NdU₂Ni₉ (space group R3̄m, rhombohedral) by r²SCAN → V/N 14.0 Å³/atom
Sc₂NiSi₃ (space group P2₁/m, monoclinic) by r²SCAN → V/N 15.2 Å³/atom
ThAl₃ (space group Pm3̄m, cubic) by r²SCAN → V/N 21.6 Å³/atom
Ni₄B₃ (space group Pnma, orthorhombic) by PBEsol → V/N 8.2 Å³/atom; vs observed: volume 8.36 Å³/atom (diffraction)